[LAK] BiSb3Se3Te3 [R3m], at 6 GPa: calculated band-gap energy = 0.00 eV
[LDA+U] cubic LaNiO3, at 2 GPa: calculated band-gap energy = 0.00 eV [measured: LaNiO3 (R-3c) at ambient pressure: band gap 0 eV (a metal, no gap)]
[PBE0@PBE] MgHgZnTe3 [P3m1], -1.5% biaxial strain in the (0001) plane: calculated band-gap energy = 1.75 eV
[PBE] CaFe2HfO6 [R32], at 6 GPa: calculated band-gap energy = 0.00 eV
[HSE06] SbVC2, sheet: calculated band-gap energy = 0.88 eV
[TPSS] Lu2VCrO6 [P4/mmm]: calculated band-gap energy = 0.00 eV
[LDA] Ta2GaC MAX phase [P63/mmc]: calculated band-gap energy = 0.00 eV
[GW (G0W0@PBE)] PbSnO2 [P4mm]: calculated band-gap energy = 1.10 eV
[PBEsol] rhombohedral CsGeCl3 [R3m], on the lattice of CsGeBr3: calculated band-gap energy = 1.98 eV
[RPBE+D3] SICl [R-3]: calculated band-gap energy = 1.35 eV
[SCAN] SnSi2 [P6/mmm]: calculated band-gap energy = 0.00 eV
[GLLB-SC] selenium (Se) [P3121], +2% biaxial strain in the (0001) plane, other dimensions held: calculated band-gap energy = 1.05 eV [measured: unstrained Se (grey (trigonal), P3121): band gap 1.8 eV]
[LDA] Au2ZnSnSe4 [I-42m]: calculated band-gap energy = 0.00 eV
[PBE] Ag4CuNiSn2 [Pm], -1.2% biaxial strain in the (001) plane: calculated band-gap energy = 0.00 eV
[PW91] Hf3TiN4 [C2/m]: calculated band-gap energy = 0.00 eV
[TPSS] NbW2CN2 [P-6m2]: calculated band-gap energy = 0.00 eV
[B3LYP+D3(BJ)-ATM] La4Y2O9 [R3]: calculated band-gap energy = 5.90 eV
[PBE] boron antimonide (BSb), 2D form, +1% biaxial strain in its plane: calculated band-gap energy = 0.37 eV
[LDA] Ag2Cu3NiSn2 [R3m], at 3 GPa: calculated band-gap energy = 0.00 eV
[HSE06@PBE] Pb2SiSe4 [P21/c], -0.75% biaxial strain in the (001) plane: calculated band-gap energy = 1.94 eV
[GFN1-xTB (tight binding)] WSSe, 2D form, +0.75% uniaxial strain along a shortest lattice vector: calculated band-gap energy = 2.05 eV
[HSE06] Pb2ZrTiO6 [P4mm], +2.4% biaxial strain in the (001) plane: calculated band-gap energy = 3.00 eV
[PBE] Ni6MnO8 [R-3m] (remark: doubtful): calculated band-gap energy = 0.00 eV
[PBE] titanium orthosilicate (TiSiO4) [I41md]: calculated band-gap energy = 1.59 eV